First-principles data

Task: estimate the B3LYP result for Ba3InS4Cl [I4/mcm].
Answer: V/N 30 A^3/atom
As measured, Ba3InS4Cl (I4/mcm) has a volume of 27.93 Å³/atom (296 K, diffraction).

Task: estimate the B3LYP result for α-LiZnPO4.
Answer: formation energy -2.4 eV/atom

Q: What does DFT-PBEsol give for orthorhombic LaRh [Cmcm]?
A: The formation energy is -0.7 eV/atom.
In experiments on it, the formation enthalpy is -113 kJ/mol, or -0.584 eV/atom (298 K, high temperature calorimetry).

Q: What does r²SCANh give for C14 LaOs2?
A: The Os spin magnetic moment ms is 0.21 μ_B.

Task: estimate the hybrid DFT (HSE06) result for Mn3Si [Fm-3m].
Answer: total magnetic moment per atom 0.9 μ_B/atom

Q: What does DFT-PBE give for Zn2P2S6 [C2/m]?
A: The formation energy is -0.4 eV/atom.

Q: What does RPBE give for α-CuGaO2?
A: The V/N is 12 A^3/atom.
As measured, it has a volume of 11.32 Å³/atom (diffraction).

Task: estimate the BEEF-vdW result for zero-dimensional perovskite Cs4PbBr6 [R-3c].
Answer: cell parameter a 14.227 angstrom and lattice parameter c 17.731 angstrom
Experiment gives it a = 13.695, c = 17.303 Å (single crystal, single-crystal X-ray diffraction).

Task: estimate the RPBE result for molybdite (MoO3) (remark: it relaxed far from the starting structure; the highest polar mode's).
Answer: TO phonon frequency at Γ 1015 cm^-1

Q: What does HSEsol give for zinc-blende AlP [F-43m]?
A: The TO phonon frequency at Γ is 448 cm^-1.
Measurements on it find a zone-centre TO phonon of 439.4 cm⁻¹ (zincblende, single crystal).

Q: What does PBE+U give for CaWO4 [I41/a]?
A: The calculated band gap Eg is 4.3 eV.

Q: What does revPBE give for monoclinic GaCl3 [C2/m] (remark: it relaxed far from the starting structure)?
A: The cell parameter a is 13.394 angstrom, the unit cell dimension b is 9.926 angstrom, the lattice parameter c is 8.300 angstrom and the unit cell parameter beta is 127.42 °.

Q: What does SCAN give for Cd2SnO4 [Pbam]?
A: The V/N is 13 A^3/atom.
As measured, it has a volume of 12.51 Å³/atom (diffraction).

Q: What does hybrid DFT (HSE06) give for B2 RuGa?
A: The cell parameter a is 2.993 angstrom.
Experiment gives RuGa (Pm-3m) a = 3.01 Å (CsCl type).

Q: What does SCAN give for orthorhombic CsYZnSe3 [Cmcm]?
A: The cell parameter a is 4.147 angstrom, the unit cell dimension b is 16.019 angstrom and the lattice parameter c is 10.948 angstrom.
Experiment gives it a = 4.141, b = 15.815, c = 10.928 Å (153 K, diffraction, on the paper's own axes).

Task: estimate the HSE06+D3 result for rock-salt SrS [Fm-3m].
Answer: V/N 26 A^3/atom
In experiments on it, the volume is 27.27 Å³/atom (diffraction).

Q: What does optB88-vdW give for Nb2SnC MAX phase?
A: The modulus of elasticity in shear (isotropic) is 78.7 GPa, the Young's modulus of a randomly oriented polycrystal is 203 GPa, the isotropic Poisson ratio ν is 0.291, the c11 is 249 GPa, the c12 is 99.7 GPa and the c13 is 129 GPa.
Experiment gives it a Young's modulus of 216 GPa.

Task: estimate the DFT (r2SCAN) result for marcasite-type OsP2 [Pnnm].
Answer: cell parameter a 5.101 angstrom, unit cell dimension b 5.909 angstrom and lattice parameter c 2.943 angstrom
As measured, it has a = 5.101, b = 5.902, c = 2.918 Å (on the paper's own axes).

Task: estimate the vdW-DF-cx result for monoclinic Li2ZrO3.
Answer: formation energy -2.8 eV/atom
In the lab, Li2ZrO3 (C2/c) shows a formation enthalpy of -1760.2 kJ/mol (298.15 K).

Task: estimate the DFT (LDA) result for monoclinic CsBa2SnS4Cl [P2_1/c].
Answer: formation energy -1.7 eV/atom

Q: What does revPBE give for MgAl2O4 spinel [Fd-3m]?
A: The modulus of elasticity in shear (isotropic) is 94.8 GPa, the Young's modulus of a randomly oriented polycrystal is 240 GPa, the isotropic Poisson ratio ν is 0.269, the c11 is 245 GPa, the c12 is 137 GPa and the c13 is 137 GPa.
Experiment gives it a shear modulus of 112 GPa (ceramic, 298 K, extrapolated to zero porosity), a Young's modulus of 238 GPa (spinel, ceramic, 5% porosity), a Poisson's ratio of 0.26 (spinel, polycrystal, 293 K), a C11 of 282 GPa (single crystal) and a C12 of 154 GPa (spinel, 298 K).

Q: What does r²SCAN0 give for orthorhombic BiPS4 [Ibca]?
A: The V/N is 25 A^3/atom.
As measured, it has a volume of 24.13 Å³/atom (diffraction).

Task: estimate the PBE0 result for monoclinic Ca4GdO(BO3)3 [Cm].
Answer: Gd spin magnetic moment ms 6.85 μ_B

Q: What does revTPSS give for triclinic K2Mn(SO4)2·2H2O [P-1]?
A: The cell parameter a is 6.623 angstrom, the unit cell dimension b is 7.499 angstrom, the lattice parameter c is 10.806 angstrom, the interaxial angle alpha is 72.55 °, the unit cell parameter beta is 73.58 ° and the γ is 69.06 °.